Simulation summary

mercury cadmium zinc sulfide (Hg2CdZnS4) [No. 121] was studied in r2SCAN+rVV10, where its E_form equals -0.53 eV atom⁻¹. KSbSe2 [Cc] was studied in r2SCAN+rVV10, where its atomic volume equals 33.3 Å³ per atom. Experimentally, KSbSe2 (P-1) has a volume of 30.48 Å³/atom (diffraction). Within r2SCAN+rVV10, Sb3AsSe5S [No. 156] is found to have an E_form of -0.22 eV atom⁻¹. Within r²SCAN, uranium rhenium carbide (U2Re2C3) [No. 12] is found to have a computed energy band gap of 0.00 eV. Within r2SCAN+rVV10, B5C2 [No. 15] is found to have an E_form of -0.07 eV atom⁻¹. Rb4ThSe8 [I-4] was studied in HSE, where its computed minimum vertical gap between the valence and conduction bands equals 2.40 eV and its computed band gap including spin-orbit coupling equals 2.35 eV. Within r²SCAN, Ta9Fe21Al10 intermetallic [No. 83] (remark: the magnetic order is undecided) is found to have a highest magnetic moment on any atom of 2.82 Bohr magnetons, a magnetization of 0.07 T, an abs(P(EF)) of 100 % and an energy advantage of parallel spin alignment over the best alternative arrangement of 1 meV per magnetic atom. Within r²SCAN, Ta4Ag7Al29 intermetallic [No. 123] is found to have a magnetization M of 0.00 μB per atom. Pb3SnGe4Te8 [No. 160] was studied in r2SCAN+rVV10, where its computed energy band gap equals 0.58 eV. Sb2Te3 [No. 62] was studied in HSE, where its computed minimum vertical gap between the valence and conduction bands equals 0.72 eV. Within r²SCAN, ScCo intermetallic [No. 221] is found to have a highest magnetic moment on any atom of 1.18 Bohr magnetons, a magnetization of 0.00 T and an abs(P(EF)) of 0.00 %. Within r²SCAN, La6Al14Sn18Ge2Sb19 [No. 164] is found to have an E_form of -0.37 eV atom⁻¹. Within r²SCAN, LiGaO2 [Pna21] is found to have a magnetization M of 0.00 μB per atom. RbScTiV2O8 [No. 8] was studied in r2SCAN+U (remark: the magnetic order is undecided), where its magnetization M equals 0.15 μB per atom. Tl2Si2O5 [No. 60] was studied in r2SCAN, without spin-orbit coupling, over all directions, where its electron band mass equals 0.63 m_e. Within HSE06+D3, BaSnSeS2 [No. 62] is found to have a computed minimum vertical gap between the valence and conduction bands of 1.47 eV, a computed band gap including spin-orbit coupling of 1.34 eV, a density ρ of 5.41 g/cm3 and an energy relative to competing phases of 18 meV/atom. Within r²SCAN, AlSi2C2N [No. 160] (temperature: 300) is found to have a κph ∥ c (300 K, BTE, r2SCAN) of 213.10 W/mK. ZrFePo [No. 216] (temperature: 300) was studied in r²SCAN, where its κph ∥ c (300 K, BTE, r2SCAN) equals 16.61 W/mK. AlSiAs [No. 31] was studied in DD-r2SCANH with spin-orbit coupling, where its lowest direct band-to-band transition energy minus band gap in DD-r2SCANH equals 0.00 eV. CdP2 [Pna21] was studied in r2SCAN+rVV10, where its magnetization M equals 0.00 μB per atom. CuGaGe2N4 [No. 82] was studied in HSE, where its computed energy band gap equals 1.83 eV. Within r²SCAN, dolomite CaMg(CO3)2 (10-14) [No. 148] is found to have an ionization energy of 6.61 eV. rhombohedral LaAlO3 [R-3c] was studied in r²SCAN, where its atomic volume equals 10.9 Å³ per atom. Experiment gives it a volume of 11.05 Å³/atom (diffraction). Within HSE, aluminum molybdenum oxide (AlMoO4) [No. 12] is found to have a computed energy band gap of 2.16 eV.